Simulation summary

At the HSEsol level, rutile titanium dioxide in P4<sub>2</sub>/mnm, #136 shows a computed smallest valence-to-conduction band gap at the same k-point of 3.276 eV. As measured, TiO2 (P42/mnm) has a smallest direct gap of 3.2 eV (rutile).
At the DFT-PBEsol level, Ti<sub>2</sub>BiAlO<sub>6</sub> in P4/mmm, #123 shows a V/N of 11.7 Å³ per atom.
At the DFT-PBEsol level, RuNiAl2 in P4/mmm shows an elastic modulus C<sub>13</sub> of 126.0 GPa, an elastic modulus C<sub>33</sub> of 335.6 GPa and an elastic modulus C<sub>44</sub> of 116.0 GPa.
At the HSE06@PBE level, silicon diselenide (SiSe<sub>2</sub>) in Ibam, #72 shows a computed smallest valence-to-conduction band gap at the same k-point of 2.705 eV.
At the GLLB-SC level, Si2GeO6 in C2 (+0.8% biaxial strain in the (001) plane) (remark: doubtful) shows a harmonic average of the effective mass of holes over crystal directions of 4.043 m₀.
According to DFT-PBEsol, YSc2In2N5 in R-3m has an electron band mass of 0.57 m₀.
At the DFT (LDA) level, 4H-Ge in P63/mmc (at 3 GPa) shows a V/N of 21.3 Å³ per atom. Measurements on Ge (Fd-3m) at ambient pressure find a volume of 22.64 Å³/atom (298 K, diffraction).
At the DFT-r2SCAN level, ScBiAl<sub>2</sub>O<sub>6</sub> in P4/mmm, #123 shows an electron band mass of 0.64 m₀.
According to PET-OMat-S (machine-learned potential), ordered Si<sub>0.5</sub>Ge<sub>2.5</sub>N<sub>4</sub> in Pm, #6 has a heat of formation of -0.27 eV atom⁻¹.
At the PET-OMat-S (machine-learned potential) level, Mg<sub>2</sub>MnVO<sub>6</sub> in P4/mmm, #123 shows a V/N of 10.8 Å³ per atom.
At the MACE-MPA-0+D3(BJ) (machine-learned potential) level, ordered W<sub>0.5</sub>Mo<sub>0.5</sub>S<sub>2</sub> in R3m, #160 (+3% uniaxial strain along [1-100]) shows a V/N of 18.0 Å³ per atom.
At the DFT-PBEsol level, Fe<sub>3</sub>Cu<sub>3</sub>Sn<sub>2</sub> in P-6m2, #187 shows an electronic DOS g(E<sub>F</sub>) of 0.394 states/eV per atom, an electron spin polarization in an energy window around E<sub>F</sub> of 1.73 % and a largest local spin magnetic moment μ<sub>spin</sub> of 2.474 μB.